C6H4ClNO2 (P1) | HSE06+D3(BJ) (remark: without LO-TO splitting) | highest optical phonon frequency at Γ 3249 cm^-1
zirconium dioxide (ZrO2) (P42/nmc) | r²SCAN | atomic volume 11.3 Å^3/atom [experimental value: volume = 11.16 Å³/atom (diffraction)]